HSE06 gives CuAg5As2S8 (C2) (at 0.5 GPa) a computed band gap of 1.64 eV. HSE06 predicts that ScB3N4 (P-43m) (P-43m order) has a volume of 7.7 Å³ per atom. B1WC predicts that InB3N4 (Amm2) (-0.75% biaxial strain in the (010) plane) has a computed band gap of 1.85 eV. r²SCAN+rVV10 gives Sn4S2OSe3Te2 (Pm) a volume of 25.5 Å³ per atom. HSE06 predicts that Cs2CaSnO4 (P2/m) has a computed smallest direct gap of 3.589 eV. SCAN predicts that PbGe3C2 (P3m1) (remark: doubtful) has a density of states within about 0.2 eV of the Fermi level of 0.109 states/eV per atom. HSE06 predicts that HgAsN (P3m1) (remark: doubtful: it relaxed to a cell whose proportions differ from the given one's by over 8%) has a density of states within about 0.2 eV of the Fermi level of 0.228 states/eV per atom and a mean Fermi velocity of 4.985 10⁵ m/s. HSE06 gives Sr2Ca2Sb2Se (I4/mmm) a computed band gap of 1.32 eV. PBEsol predicts that AgF2H (R-3m) ((0001) plane strained biaxially by -1%) has a lowest optical phonon at the zone centre (negative if imaginary) of 106.5 cm⁻¹, a mean electronic relative permittivity of 2.492 and a long-wavelength refractive index (mean over directions) of 1.579. optB86b-vdW gives Hg2Cd4S3Se3 (P3m1) (at 2 GPa) (remark: doubtful: the gap is so narrow that the bands may be crossed or inverted) a computed band gap of 0.03 eV. r2SCAN gives CuAl2O4 (Fd-3m) (-1% uniaxial strain along [001]) (remark: doubtful: the cells may differ in a second way, such as a distortion that only some of them made, so their differences needn't come from the stated change) a volume of 9.5 Å³ per atom. In the lab, unstrained CuAl2O4 (Fd-3m) shows a volume of 9.40 Å³/atom (diffraction). GW (G0W0@PBEsol) predicts that C4H9NO2Se (P-1) has a computed band gap of 6.61 eV. HSE06 gives NiPd2Sn4 (Cm) (-4.5% biaxial strain in the (010) plane) a computed band gap of 0.00 eV. LDA gives WC-type MoN (P-6m2) an elastic Debye temperature of 709.8 K. PBEsol predicts that AgAsSe (P21/m) has an energy of formation of -0.02 eV per atom. PBEsol predicts that Ta5Ru (Cmmm) (+4.5% shear strain between [010] and [100]) has a density of states within about 0.2 eV of the Fermi level of 0.731 states/eV per atom, an energy relative to the unstrained cell of 8.032 meV/atom and a shear stress of 3.588 GPa. vdW-DF2 predicts that Hf4TiSSe9 (P3m1) (remark: doubtful: it includes the strain energy of another functional's geometry) has an energy of formation of -1.30 eV per atom. PBEsol gives Hf6P2As (P-62m) an energy of formation of -0.90 eV per atom. HSE06+D3(BJ) predicts that C8H6BrN3O2 (P-1) ((001) plane strained biaxially by -1.2%) has a computed band gap of 3.87 eV. SCAN+rVV10 gives Fe6InSb (P4/mmm) (remark: doubtful: it includes the strain energy of another functional's geometry) an energy of formation of 0.05 eV per atom. r2SCAN gives a freestanding sheet of PuCl3 an electron affinity of 5.49 eV. HSE06 gives RbTlIn2Cl4 (P2/m) (remark: doubtful) a hole mass (harmonic mean over directions) of 0.388 m_e. r²SCAN+rVV10 predicts that Zr3NbFe2 (P4/mmm) has a volume of 17.2 Å³ per atom. PBEsol gives NaLiZnO2 (P3m1) (-2.4% [0001] uniaxial strain) a computed band gap of 1.67 eV.